DFT results

PBE gives cubic perovskite SrFeO3 a total magnetic moment per atom of 0.7 μ_B/atom. As measured, SrFeO3 (Pm-3m) has a saturation moment per atom of 0.7 μB (in a saturating field, 4 K, pulsed-field magnetization along [111]).